When ordered Mg0.25Hg0.75Se0.75Te0.25 in P3m1 ((11-20) plane strained biaxially by +3%) is calculated with LAK, the strain energy per atom is 11.30 meV atom⁻¹ and the mean in-plane stress (negative in compression) is 1.929 GPa.
We ran DFT-r2SCAN on Ti5CrMn6 in Immm and found that its a is 4.153 Å, its b is 5.870 Å, its lattice constant c is 12.41 Å, its mass density is 6.818 g/cc, its average nearest-neighbor distance is 2.494 Å and its d_min(Ti–first shell) is 2.495 Å.
We ran DFT-PBEsol on Ti3VO8 in Immm ((100) plane strained biaxially by +0.75%) and found that its cell volume per atom is 10.3 Å3/atom.
We ran r2SCAN+D3(BJ) on C4H8N2S2 in C2/c (at 6 gigapascals) and found that its cell volume per atom is 7.6 Å3/atom. Measurements on C4H8N2S2 (C2/c) at ambient pressure find a volume of 9.57 Å³/atom (273 K, diffraction).